Simulation summary

formula  space group  system  theory  remark  result  expt.
orthorhombic Nb$_3$SiTe$_6$  Pnma  -  r2SCAN+rVV10  the magnetic order is undecided  magnetic moment per atom 0.0 μB/atom  -
tetragonal ordered Mg$_{0.25}$Cd$_{0.75}$Se  I$\bar{4}$2m  -  HSE06  -  computed direct band gap 1.99 eV; computed band gap including spin-orbit coupling 1.86 eV; mass per unit volume 4.98 g cm⁻³; energy relative to competing phases 3 meV per atom  -
(110)-oriented monoclinic Cd$_2$SO$_6$H$_2$ surface  C2/c  -  r2SCAN  -  surface formation energy 0.5 J/m2  -
GeS2  I-42d  -  HSE06  -  computed direct band gap 3.88 eV; mass per unit volume 3.07 g cm⁻³; energy relative to competing phases 29 meV per atom  GeS2 (orthorhombic, Fdd2): density 3.01 g/cm³ (298 K)
tetragonal Al$_4$PdLa$_2$Ge$_2$  I4/mmm  -  r2SCAN  -  mass per unit volume 5.60 g cm⁻³; energy relative to competing phases 37 meV per atom; crystal binding energy relative to isolated atoms 4.52 eV/atom; D(E$_F$) 0.46 per eV per atom  -
As2OSe2  P-1  -  r2SCAN+rVV10  -  aa component of the lattice thermal conductivity tensor at room temperature (BTE with r2SCAN force constants) 1.14 W/mK; component of the lattice thermal conductivity tensor along b at room temperature (DFT-r2SCAN, BTE) 2.08 W/mK; c-axis κ$_{lat}$ at room temperature from first-principles Boltzmann transport (r²SCAN) 1.04 W/mK; mean free path above which phonons carry half of the heat at room temperature (Boltzmann transport, r²SCAN) 20.0 nm; isotopically pure average lattice thermal conductivity at room temperature (r2SCAN, BTE) 1.39 W/mK; four-phonon scattering fraction for heat-carrying modes at room temperature from the Boltzmann transport equation with r2SCAN 8.0 %  -
orthorhombic WScO$_4$  Cmmm  -  r2SCAN+U  -  heat of formation -2.9 eV/atom  -
wurtzite GaN  P6$_3$mc  wavelength: 1064  crystal optics for second-harmonic generation (r2SCAN's bands, shifted to HSE06's gap)  -  1064 nm birefringence 0.027  -
tetragonal Ga$_2$Fe$_5$Si  I4/mmm  -  r2SCAN  -  volume per atom 12 Å3/atom  -
orthorhombic Sn$_7$Rh$_2$Pr$_3$  Cmmm  -  Meep, on r2SCAN  -  ER of the wire-grid polarizer (WGP) at 193 nm 15.3 dB; TM transmittance of the wire-grid polarizer at 193 nm 30 %  -
orthorhombic ZnSiAsP  I2$_1$2$_1$2$_1$  -  r2SCAN+rVV10  -  computed energy gap 1.4 eV  -
tetragonal Ba$_2$OTe  P4/nmm  -  the Bethe-Salpeter equation (on r2SCAN's bands)  -  BSE binding energy of the lowest singlet exciton 0.222 eV; energy of the first non-dark singlet exciton relative to the lowest singlet 222 meV; exciton singlet–triplet splitting 0.400 meV  -
(10$\bar{1}$2)-oriented hexagonal Lu$_2$NS surface  P6$_3$/mmc  -  r2SCAN  -  surface formation energy 1.4 J/m2  -
tetragonal CoFe$_2$Mn  I4/mmm  -  Meep, on r2SCAN  -  contrast for dense lines and spaces on the mask 93.3 %; two-pitch best-focus delta of the mask 13.2 nm  -
MnNaTe4Ti  Pm  -  r2SCAN  the magnetic order is undecided  largest local moment 4.07 μ_B; μ_0M_s 0.23 T; absolute value of the spin polarization at E$_F$ 75 %; magnetic energy difference ΔE = E$_{other}$ − E$_{FM}$ (lowest-energy other order) 4 meV per magnetic atom  -
rhombohedral IrSc$_6$O$_{12}$  R$\bar{3}$  -  HSE06, on the structure from r2SCAN  -  ε$_∞$ 5.24  -
NaSc3(H2PO3)6(HPO3)2  P-1  -  BSE on r2SCAN  -  phosphorus K-edge XANES linear dichroic signal 0.65 Mb; BSE depth of the lowest-energy P K-edge XAS peak below the CBM 1.1 eV  -
NiSbSe  P213  -  r2SCAN, for the best-conducting or the mean polarisation  above a zero of ε1 at 0.29 eV that is too damped to count  energy of the lowest-lying plasmon mode for the most conducting or the mean polarization 19.16 eV  -
orthorhombic In$_4$Ba$_5$Te$_4$S$_7$  Imm2  -  r2SCAN+rVV10  -  volume per atom 32 Å3/atom  volume 31.43 Å³/atom (293 K, diffraction)
hexagonal SnZnLu  P6$_3$/mmc  -  isotropic Eliashberg theory in r2SCAN  -  T$_c$ obtained from the isotropic Eliashberg equations with the r²SCAN functional 0.0 K  -
(011)-oriented orthorhombic Y$_4$C$_2$F surface  Imma  -  r2SCAN  -  work function Φ 3.8 eV  -
hexagonal SnZnCa  P6$_3$mc  -  Eliashberg theory (on r2SCAN's linear response, with PBEsol's spin-orbit correction)  -  γ (r2SCAN, with SOC correction if any) 0.65 mJ/(mol K²); anisotropic Eliashberg T$_c$ (r2SCAN, with any spin-orbit correction) 0.0 K; electron-phonon coupling strength 0.09; superconducting critical temperature T$_c$ from the isotropic Eliashberg equations 0.0 K; λ⟨ω²⟩ (r2SCAN, with any SOC correction) 23 meV²; logarithmic moment ω$_{log}$ of the Eliashberg spectral function at the r2SCAN level, after any spin-orbit correction 12.7 meV  -
rocksaline MoMgN$_2$  -  temperature: 300, grain: 20, mass of: Mg, mass: 96.0  Boltzmann equation in r2SCAN+rVV10, with Mg's mass set to 96  -  average lattice thermal conductivity at room temperature (BTE, r2SCAN) with the atomic mass of one element changed 44.11 W/mK; lattice thermal conductivity along the most conductive direction at room temperature (BTE, r2SCAN, atomic mass of one element changed) 51.15 W/mK; lattice thermal conductivity along the least conductive direction at room temperature (BTE, r2SCAN, one element's atomic mass modified) 30.04 W/mK; lattice thermal conductivity anisotropy κ$_{max}$/κ$_{min}$ at room temperature with one element's mass changed (BTE, r2SCAN) 1.70; isotopically pure average lattice thermal conductivity at room temperature (r2SCAN, BTE, one element's mass changed) 67.86 W/mK; r²SCAN BTE mode-averaged phonon linewidth normalized by frequency at room temperature with mass substitution on one element 0.31 %  -
orthorhombic GaSc$_2$Te  Cmcm  -  HSE06  -  mass per unit volume 5.31 g cm⁻³; energy relative to competing phases 1 meV per atom  -
CuIn5S8  F-43m  -  r2SCAN  -  heat of formation -0.7 eV/atom  -
CuGeAsS  Pmn21  -  DD-RSH-CAM with spin-orbit coupling  -  offset of the lowest direct gap above the band gap calculated with DD-RSH-CAM 0.24 eV  -
tetragonal InScS$_3$  I4$_1$/amd  -  HSE06  -  magnetic moment per atom 0.0 μB/atom  -
triclinic TiRb$_4$O$_4$  P$\bar{1}$  -  ensemble Monte Carlo (on r2SCAN's valleys corrected by HSE06)  -  peak drift velocity v$_p$ of electrons at 600 K 0.937 10⁷ cm/s; applied field at 600 K needed to bring electrons to 90% of their highest drift velocity 720 kV/cm; electron drift mobility in the field direction from Monte Carlo simulation at 600 K 14 cm²/(V s); mean electron energy ⟨E⟩ (F = 100 kV/cm, T = 600 K) 0.088 eV; transient electron drift velocity averaged over the initial 50 nm at 100 kV/cm and 600 K 0.14 10⁷ cm/s; drift velocity of electrons at 600 K in an electric field of 100 kV/cm 0.14 10⁷ cm/s  -
CdZnSi2P4  I-42m  -  time-dependent r2SCAN  -  main EELS peak energy (TDDFT) 17.5 eV  -
Nd2Rh3Al9  Cmcm  -  PBEsol  -  bulk modulus 123 GPa  -
monoclinic Ca$_8$N$_5$  C2/m  -  r2SCAN  -  volume per atom 21 Å3/atom  -
rhombohedral Rh$_3$Ca$_2$P  R$\bar{3}$m  -  r2SCAN  -  magnetic moment per atom 0.0 μB/atom  -